Computed values

We ran PBE on K2TiF6 (P-3m1) and found that its cell parameter a is 5.815 Å, its unit-cell edge length c is 4.771 Å, its density is 2.853 g/cm^3, its ⟨d_NN⟩ is 2.113 Å and its closest atom–atom distance is 1.894 Å. When K2TiF6 (P-3m1) is measured, a = 5.715, c = 4.656 Å (trigonal) and the density is 3.012 g/cm³ (trigonal, 288 K).

We ran PBEsol on CoCuSi4(11-20) surface (R-3m, rhombohedral) (5.8 Å thick film) and found that its ⟨d_NN⟩ is 2.324 Å, its film thickness (nucleus to nucleus) is 4.029 Å and its closest atom–atom distance is 2.261 Å.

When CsRbH2 (P4/mmm, tetragonal) is calculated with SevenNet-0 (machine-learned potential), the average volume per atom is 30.4 Å³ per atom.

When a freestanding sheet of 4H-cadmium(II) iodide (1 ML) is calculated with PBE+D3(BJ), the VBM depth below vacuum is 6.28 eV.

When a freestanding sheet of stannous oxide is calculated with PBE, the VBM depth below vacuum is 5.35 eV.

When GaAlN2(11-20) surface (P3m1, trigonal) (6.3 Å thick film) is calculated with HSE06@PBE, the calculated band gap is 3.52 eV.

We ran GLLB-SC on a freestanding sheet of delta-gallium(II) selenide (thickness of 2 layers) and found that its calculated E_g (direct) is 2.505 eV. Experimentally, GaSe (P63mc) has a band gap of 3.0 eV (film, 2 layers, 77 K, scanning tunnelling spectroscopy).

When InSn(10-10) surface (P63/mmc, hexagonal) (8.0 Å thick film) is calculated with revPBE (remark: doubtful: it includes the strain energy of another functional's geometry), the specific surface energy is 0.27 J m-2.